First-principles data

At the PET-MAD (a learned potential that was trained on r2SCAN), at its own relaxed structure and not DFT's level, CaO shows a volume of 13.8 Å³/atom. Experimentally, it has a volume of 13.97 Å³/atom (293 K, diffraction).